First-principles data

According to DFT (r2SCAN), MnPt4Cu4 (space group I4/mmm, #139) has a Mn local moment of 3.90 μB, a Pt local moment of 0.11 μB and a Cu local moment of 0.05 μB.
According to DFT (r2SCAN), K2LiZnF6 (space group Fm-3m, #225) has a Zn local moment of 0.27 μB and a F local moment of 0.12 μB.
At the DFT (r2SCAN) level, Y3HfCo8 (space group R3m, #160) shows a Hf local moment of -0.39 μB.
At the DFT (r2SCAN) level, CsCeCu2As2 (space group P-3m1, #164) shows a Ce local moment of 0.95 μB.
According to DFT (r2SCAN), HfTi2MnCo8 (space group R3m, #160) has a Hf local moment of -0.30 μB and a Mn local moment of 3.75 μB.
According to DFT (r2SCAN), MnFeCo4Ga2 (space group R-3m) has a Mn local moment of 3.07 μB, a Fe local moment of 2.91 μB and a Ga local moment of -0.07 μB.
According to r2SCAN+rVV10, C4H4N2NiO10V4 (space group Cmcm) has a Ni local moment of 1.57 μB and a V local moment of 0.44 μB.
According to DFT (r2SCAN), FeNi6Ge (space group P4/mmm, #123) has a Fe local moment of 3.23 μB.
According to DFT (r2SCAN), Eu2UO5 (space group C2/c, #15) has a Eu local moment of 6.30 μB and a U local moment of 0.86 μB.
At the DFT (r2SCAN) level, MnRh12Pt3 (space group P4/mmm, #123) shows a Mn local moment of 3.68 μB.
According to DFT (r2SCAN), TiCo2Ir (space group P4/mmm, #123) has a Ti local moment of -0.45 μB, a Co local moment of 1.67 μB and an Ir local moment of 0.25 μB.
At the r2SCAN+U+rVV10 level, VMoO5 (space group Cm, #8) shows a V local moment of 0.29 μB and a Mo local moment of 0.34 μB. When VMoO5 (P4/n) is measured, the ordered moment is 0.41 μB (for V, 2 K, neutron powder diffraction).
According to DFT (r2SCAN), HfFe6Al6 (space group Immm, #71) has a Hf local moment of -0.18 μB.
According to DFT (r2SCAN), FePt5Ag2 (space group I4/mmm, #139) has a Fe local moment of 3.54 μB.
According to r2SCAN+U, Li6MnFe3(PO4)6 (space group P1, #1) has a Mn local moment of -3.37 μB.
According to r2SCAN+U, MnF4 (space group I41md) has a Mn local moment of 2.38 μB.
At the DFT (r2SCAN) level, Li3Cu4F12 (space group Im-3, #204) shows a Cu local moment of 0.92 μB and a F local moment of 0.11 μB.
According to DFT (r2SCAN), Y7Ni2Se2 (space group Imm2) has a Ni local moment of 0.05 μB.
At the r2SCAN+rVV10 level, MnInSn2Se5 (space group Cmc2_1, #36) shows a Mn local moment of 3.98 μB.
According to DFT (r2SCAN), K4Cu3PdF12 (space group Im-3m, #229) has a Cu local moment of 0.70 μB and a Pd local moment of -1.22 μB.
At the DFT (r2SCAN) level, LaScNpO6 (space group P-31c, #163) shows a Np local moment of 1.01 μB and an O local moment of -0.04 μB.
According to DFT (r2SCAN), Mg3CoRh2Sn3 (space group P-62m, #189) has a Co local moment of 0.91 μB.
At the DFT (r2SCAN) level, CaNiRhGe2 (space group I-4m2, #119) shows a Ni local moment of 0.24 μB and a Rh local moment of 0.10 μB.
At the r2SCAN+U level, Na2InNpCl6 (space group R3, #146) shows a Np local moment of 3.71 μB.